{"formula": "Zr4RuRh", "sg": "P4/mmm, No. 123", "xc": "r2SCAN+rVV10", "volume [Å³/atom]": 18.9}
{"formula": "Ti2TaSi6", "sg": "C222, No. 21", "xc": "DFT (PBEsol)", "volume [Å³/atom]": 14.0}
{"formula": "IrRh3", "sg": "Pm-3m, No. 221", "xc": "r2SCAN meta-GGA", "volume [Å³/atom]": 13.8}
{"formula": "Mn4CoCu7Al4", "sg": "P-43m, No. 215", "xc": "MACE-MPA-0 (machine-learned potential)", "volume [Å³/atom]": 12.9}
{"formula": "Ga3Bi", "sg": "P63/mmc", "xc": "DFT (PBEsol)", "volume [Å³/atom]": 21.8}
{"formula": "NiPdSi2", "sg": "P4mm, No. 99", "xc": "HSE06 hybrid DFT", "volume [Å³/atom]": 12.7}
{"formula": "CaLa2Ir", "sg": "R-3m, No. 166", "xc": "r2SCAN meta-GGA", "volume [Å³/atom]": 38.1}
{"formula": "Mg2Zn4GeO8", "sg": "I4/mmm, No. 139", "xc": "rigid-ion Morse (force field)", "volume [Å³/atom]": 9.9}
{"formula": "Sc2Sb", "sg": "P4/nmm", "xc": "r2SCAN meta-GGA", "volume [Å³/atom]": 23.2, "experimental value": "volume = 23.09 Å³/atom (293 K, diffraction)"}
{"formula": "La2PdN2", "sg": "I4/mmm, No. 139", "xc": "vdW-DF3-opt2", "volume [Å³/atom]": 17.7}
{"formula": "Au3Sn2", "sg": "Fdd2, No. 43", "xc": "r2SCAN meta-GGA", "volume [Å³/atom]": 21.2}
{"formula": "TiAuZnGa", "sg": "P-1, No. 2", "xc": "r2SCAN meta-GGA", "volume [Å³/atom]": 15.6}
{"formula": "Ag2In", "sg": "Pnma, No. 62", "xc": "DFT (PBEsol)", "volume [Å³/atom]": 18.2}
{"formula": "In3Bi2SbS6", "sg": "Cm", "xc": "DFT-LDA", "volume [Å³/atom]": 24.7}
{"formula": "VCoGe", "sg": "Pnma, No. 62", "xc": "MACE-MPA-0 (machine-learned potential)", "volume [Å³/atom]": 13.0}
{"formula": "Pt2Pd10AsP", "sg": "I4/mmm", "xc": "r2SCAN meta-GGA", "volume [Å³/atom]": 15.4}
{"formula": "Fr9Bi2Sb", "sg": "Immm, No. 71", "xc": "PET-MAD-S 1.6 (machine-learned potential)", "remark": "doubtful: it relaxed to a cell whose proportions differ from the given one's by over 8%", "volume [Å³/atom]": 59.4}
{"formula": "Sc4GaAlN2", "sg": "P-6m2, No. 187", "xc": "PET-OMAD-S (machine-learned potential)", "volume [Å³/atom]": 15.6}
{"formula": "Cs2SeTe2", "sg": "Cmc21, No. 36", "xc": "HSE06 hybrid DFT", "volume [Å³/atom]": 46.8}
{"formula": "Ba2CuNi3P8", "sg": "P-4m2", "xc": "DFT (PBEsol)", "volume [Å³/atom]": 17.5}
{"formula": "Sc10FeRu", "sg": "P-1, No. 2", "xc": "HISS", "volume [Å³/atom]": 22.2}
{"formula": "A15 V3Al", "xc": "DFT (PBEsol)", "volume [Å³/atom]": 13.4}
{"formula": "V4InAlC2", "sg": "P-6m2, No. 187", "xc": "r2SCAN+D3(BJ)-ATM", "volume [Å³/atom]": 12.4}
{"formula": "Hf3Mn2Ag", "sg": "P4/mmm, No. 123", "xc": "DFT (PBEsol)", "volume [Å³/atom]": 16.5}
{"formula": "MgCd2Hg2Te5", "sg": "R3m, No. 160", "xc": "r2SCAN meta-GGA", "volume [Å³/atom]": 35.1}
{"formula": "Pd3NiSe8", "sg": "C2/m, No. 12", "xc": "r2SCAN+D3(BJ)", "volume [Å³/atom]": 19.3}
{"formula": "MoPt3Cu2", "sg": "P4/mmm", "xc": "DFT (PBEsol)", "volume [Å³/atom]": 13.8}
{"formula": "Nb2Ni2GeSi", "sg": "Pmc21", "xc": "r2SCAN+rVV10", "volume [Å³/atom]": 13.7}
{"formula": "AlGa3Te3S", "sg": "Cm, No. 8", "xc": "HSE06+D3", "volume [Å³/atom]": 28.4}
{"formula": "Co2Al3", "sg": "P-3m1, No. 164", "xc": "r2SCAN meta-GGA", "volume [Å³/atom]": 13.3}
{"formula": "SrPb3Cu2O6", "sg": "C2, No. 5", "xc": "r2SCAN meta-GGA", "volume [Å³/atom]": 14.9}
{"formula": "Sr2PoS", "sg": "P4/mmm", "xc": "rev-vdW-DF2", "volume [Å³/atom]": 34.3}